First-principles data

α-NbPd3 (strained +5.4% in shear between [110] and [001]) was studied in vdW-DF3-opt1, where its electronic DOS in a window of about ±0.2 eV centered on the Fermi energy equals 0.479 states/eV per atom, its mean carrier speed at the Fermi energy equals 4.522 10⁵ m/s, its energy difference ΔE with respect to the unstrained lattice equals 16.25 meV per atom and its σ_shear equals 6.375 GPa. Within DFT-r2SCAN, Sr2Rh3Al (R-3m, no. 166) is found to have an electronic DOS in a window of about ±0.2 eV centered on the Fermi energy of 0.413 states/eV per atom, an orientationally averaged unscreened plasma frequency of 3.821 eV, a Drude plasma frequency for light polarized in the basal plane of 3.730 eV, an intraband plasma frequency ωp (E ∥ c) of 3.996 eV, a mean ρ0 × λ over crystal directions of 18.32 10⁻¹⁶ Ω m² and an in-plane ρ0 × λ (⊥ c) of 18.57 10⁻¹⁶ Ω m². Within OFR2, BaPtZn (P63/mmc) (+1% uniaxial strain along [11-20]) is found to have an electronic DOS in a window of about ±0.2 eV centered on the Fermi energy of 0.430 states/eV per atom. Within DFT-HSE06, PtNiCu6 (P4/mmm, no. 123) is found to have an electronic DOS in a window of about ±0.2 eV centered on the Fermi energy of 0.304 states/eV per atom. Within MS1, Ti2TaS5Se (P3m1, no. 156) (at 6 gigapascals) is found to have an electronic DOS in a window of about ±0.2 eV centered on the Fermi energy of 0.288 states/eV per atom. Within mBEEF, Ca2Pt3Cu (R-3m, no. 166) is found to have an electronic DOS in a window of about ±0.2 eV centered on the Fermi energy of 0.522 states/eV per atom. Within r2SCAN+SOC, Ga3AsSb2 (P3m1, no. 156) (at 8 gigapascals) is found to have an electronic DOS in a window of about ±0.2 eV centered on the Fermi energy of 0.011 states/eV per atom. Sc6SiGeC2 (Fm-3m) (+1.6% biaxial strain in the (001) plane, other dimensions held) was studied in DFT-HSE06, where its electronic DOS in a window of about ±0.2 eV centered on the Fermi energy equals 0.404 states/eV per atom, its energy difference ΔE with respect to the unstrained lattice equals 8.148 meV per atom and its average in-plane stress (tensile positive) equals 4.510 GPa. Within r2SCAN+D3(BJ), FeTaCSe2 (P3m1, no. 156) is found to have an electronic DOS in a window of about ±0.2 eV centered on the Fermi energy of 0.378 states/eV per atom. CaPd2Zn2 (I4/mmm) was studied in AM05, where its electronic DOS in a window of about ±0.2 eV centered on the Fermi energy equals 0.362 states/eV per atom. Within DFT-PBEsol, Lu3Sb2S (P-3m1) is found to have an electronic DOS in a window of about ±0.2 eV centered on the Fermi energy of 0.261 states/eV per atom, a Hill-averaged shear modulus GH of 46.60 GPa, a Young's modulus E in the Hill approximation of 116.3 GPa, a c11 of 129.2 GPa, a c12 of 37.23 GPa and a c13 of 59.67 GPa. Within DFT-PBEsol, V5Fe (Cmmm, no. 65) is found to have an electronic DOS in a window of about ±0.2 eV centered on the Fermi energy of 0.952 states/eV per atom, a Hill-averaged shear modulus GH of 67.83 GPa, a Young's modulus E in the Hill approximation of 184.5 GPa, a Poisson's ratio from the Hill-averaged bulk and shear moduli of 0.360, a polycrystalline P-wave velocity of 6.646 km/s and a transverse acoustic velocity vT in polycrystalline form of 3.110 km/s. Within DFT-PBEsol, rock-salt HfN (Fm-3m) is found to have an electronic DOS in a window of about ±0.2 eV centered on the Fermi energy of 0.299 states/eV per atom, a mean carrier speed at the Fermi energy of 11.05 10⁵ m/s, an orientationally averaged unscreened plasma frequency of 9.345 eV and a mean ρ0 × λ over crystal directions of 6.425 10⁻¹⁶ Ω m². Measurements on HfN (Fm-3m) find a plasma energy of 7.3 eV (film, 295 K, Drude-Lorentz fit to published optical spectra). anti-NiAs-type niobium mononitride was studied in BEEF-vdW, where its electronic DOS in a window of about ±0.2 eV centered on the Fermi energy equals 0.209 states/eV per atom, its mean carrier speed at the Fermi energy equals 4.288 10⁵ m/s, its orientationally averaged unscreened plasma frequency equals 3.123 eV, its Drude plasma frequency for light polarized in the basal plane equals 2.934 eV, its intraband plasma frequency ωp (E ∥ c) equals 3.471 eV and its mean ρ0 × λ over crystal directions equals 23.49 10⁻¹⁶ Ω m². Experiment gives NbN (Fm-3m) a plasma energy of 8.89 eV (film, Drude-Lorentz fit to a published dielectric function), a plasma energy of 9.15 eV (film, Drude-Lorentz fit to a published dielectric function) and a plasma energy of 7.17 eV (film, 295 K, Drude-Lorentz fit to published optical spectra). Within vdW-DF2, Ca2InCuP2 (P-6m2) (remark: doubtful: it relaxed to a cell whose proportions differ from the given one's by over 8%) is found to have an electronic DOS in a window of about ±0.2 eV centered on the Fermi energy of 0.441 states/eV per atom. Ti2SiAsTe2 (P-4m2, no. 115) was studied in DFT-r2SCAN, where its electronic DOS in a window of about ±0.2 eV centered on the Fermi energy equals 0.326 states/eV per atom.